Computed values

formula, space group, method, volume [Å3/atom], measured
CaNiSi2, P63/mmc, PBEsol, 16.8, -
TaSiAs, P3112, HSE06, 15.4, TaSiAs (P4/nmm): volume = 16.03 Å³/atom (diffraction)
PbCdTe2, R3m, LDA, 38.4, -
Pd9Ni2Se, P4/mmm, PBEsol, 14.2, -